RbTi2(PO4)3 (R-3c): theory against experiment

Lattice constant c. Experiment gives 23.43 Å (rhombohedral) and 23.53 Å (295 K, diffraction). Calculations give 23.55 Å with hybrid DFT (HSE06), 23.58 Å with DFT (PBEsol), 23.51 Å with HSE06+D3, 23.8 Å with DFT (PBE), 23.63 Å with r2SCAN+D3, 23.59 Å with r2SCANh, 23.36 Å with DFT (LDA), 23.49 Å with r2SCAN0, 23.65 Å with DFT (r2SCAN), 23.66 Å with r2SCAN+rVV10, 23.6 Å with AM05, 23.88 Å with rVV10, 23.54 Å with PBE0 and 23.4 Å with HSEsol.